Compound	Space group	Theory	Volume [Å³/atom]	expt.
AgNbO3	R3c	hybrid DFT (HSE06)	12	AgNbO3 (Pbcm): volume 12.15 Å³/atom (292 K, diffraction)
Ni3Li2O5	R-3m, no. 166	DFT (r2SCAN)	8	-
K11InP4O16	P1, no. 1	r2SCAN+rVV10	16	-
Cu2LiO3	I-4m2, no. 119	DFT (r2SCAN)	10	-